Calculations on the (001) surface of cobalt monoboride in Pnma, No. 62 (5.9 Å thick) with PBE yield a mean density of states in a window of roughly ±0.2 eV centred on EF of 0.896 states/eV per atom. With r2SCAN, we obtain for substitutional W on the Na site in NaSn5 in P-421m, No. 113 (1/4 substitution) a ΔE_sub of 4.78 eV. Calculations on Ag3CdSnZn3 in Pmm2, No. 25 with PBEsol yield a mean density of states in a window of roughly ±0.4 eV centred on EF of 0.301 states/eV per atom. With PBEsol, we obtain for the (001) surface of ordered Hf0.5Zr0.5O2 in P21/c, No. 14 (10.7 Å thick) an electron affinity (EA) of 2.98 eV. Calculations on a sheet of Hf2TiS6 in C2/m (1 layer) with r²SCAN+D3(BJ) yield an average nearest-neighbor distance ⟨dNN⟩ of 2.476 Å, a vertical height h between the lowest and highest atoms of 2.916 Å, a lattice constant a of 3.563 Å and a unit cell dimension b of 18.48 Å. Calculations on Janus SSeSn in P3m1, No. 156 with PBE0@PBE yield a computed bandgap energy of 2.29 eV. As measured, SSeSn (alloy, P-3m1) has a band gap of 1.59 eV (nanostructure, diffuse reflectance). With PET-OMAD-S (machine-learned potential), we obtain for MoRu in P-6m2, No. 187 an average volume per atom of 14.3 Å^3/atom. With PBEsol, we obtain for TiGa3 in Pm-3m a heat of formation of -0.37 eV/atom.